Computed values

We ran PBEsol on AgAlTe<sub>2</sub> (I-42d) (+1.6% axial strain along [110] at fixed cross-section) and found that its strain-induced change in total energy is 1.835 meV atom⁻¹ and its tension-positive uniaxial stress is 1.217 GPa. When ZnTe (F-43m) (+1.5% shear strain between [110] and [001]) is calculated with r2SCAN, the calculated E<sub>g</sub> (direct) is 1.738 eV. Measurements on unstrained ZnTe (F-43m) find a band gap of 2.39 eV (2 K). When Nb<sub>2</sub>Au (P-1) is calculated with HSE06, the density of electronic states g(E) within roughly 0.4 eV on either side of the Fermi level is 0.666 states/eV per atom. We ran PBEsol on Na<sub>2</sub>Ga<sub>2</sub>S<sub>2</sub>TeSe (Pm) and found that its density is 3.546 g/cm³, its mean nearest-neighbor separation is 2.397 Å, its unit cell dimension a is 4.102 Å, its b-axis lattice constant is 3.869 Å, its c is 13.46 Å and its conventional unit cell angle β is 90.16 °. When La<sub>2</sub>AgP<sub>2</sub>O (C2/m) is calculated with PBEsol, the wavenumber of the lowest-lying optical phonon at the Brillouin zone centre (negative if imaginary) is 51.59 1/cm. When D03 Fe<sub>3</sub>Ga (Fm-3m) is calculated with r2SCAN+rVV10, the calculated band-gap energy is 0.00 eV. We ran r2SCAN on Ag<sub>2</sub>CdO<sub>4</sub> (I4<sub>1</sub>/a) and found that its formation energy is -0.47 eV per atom. We ran PET-OMat-S+D3(BJ) (machine-learned potential) on Mg<sub>2</sub>AgInSe<sub>4</sub> (I-42m) and found that its V/N is 26.7 Å^3/atom. When PNO (Cc) ((001) biaxial strain, ε = +1.5%) is calculated with PBEsol, the V/N is 13.0 Å^3/atom. When stannite Cu<sub>2</sub>CdGeTe<sub>4</sub> (at a pressure of 2 GPa) is calculated with r2SCAN, the change in cell volume is -3.510 %. We ran r2SCAN on In4SnO8 (C2/m) and found that its electron band mass is 0.23 m_0. When ordered In<sub>0.4</sub>Al<sub>0.6</sub>Sb (Imm2) is calculated with r2SCAN, the density is 4.835 g/cm³, the mean nearest-neighbor separation is 2.704 Å, the unit cell dimension a is 4.471 Å, the b-axis lattice constant is 22.34 Å, the c is 6.323 Å and the mean Sb-site bond distance (CN = 4) is 2.739 Å.